PtGeSe [Pmn21] / DFT (r2SCAN) / ΔE_f: -0.6 eV per atom
LiBF4 [I41/amd] / DFT-PBEsol / ΔE_f: -2.9 eV per atom; vs observed: LiBF4 (P3121): formation enthalpy = -1839 kJ/mol, or -3.176 eV/atom (298 K, reaction calorimetry)
Zr6TcAs2 [P-62m] / DFT-PBEsol / ΔE_f: -0.7 eV per atom
TaH [P4/mbm], no spin / DFT (r2SCAN) / ΔE_f: -0.1 eV per atom
TlInPo [P-3m1] / r2SCAN+rVV10 / ΔE_f: -0.2 eV per atom
Ba2Bi [I4/mmm] / DFT (r2SCAN) / ΔE_f: -1.0 eV per atom
Mg2Zn2Mo5N9 [P-6m2] / DFT (r2SCAN) / ΔE_f: -0.7 eV per atom
Cs3CdI4Cl [I4/mcm] / r2SCAN+rVV10 / ΔE_f: -1.5 eV per atom
Tc [P63/mmc], treated as non-magnetic / DFT (r2SCAN) / ΔE_f: 0.0 eV per atom
Zr3HgAl [Cmmm] / DFT-PBEsol / ΔE_f: -0.3 eV per atom
CuZn2GaTe4 [I-42m] / hybrid DFT (HSE06) / ΔE_f: -0.5 eV per atom
HfPt5Si [P4/mmm] / DFT-PBEsol / ΔE_f: -1.0 eV per atom
RuOCl2 [Immm] / rev-vdW-DF2 / ΔE_f: -0.9 eV per atom
KLi3P [P-3m1] / DFT (r2SCAN) / ΔE_f: -0.5 eV per atom
LiSr2PdH6 [P4/mmm], treated as non-magnetic / DFT (r2SCAN) / ΔE_f: -0.6 eV per atom
CsNi2CoO6 [P-31m] / r2SCAN+U / ΔE_f: -1.2 eV per atom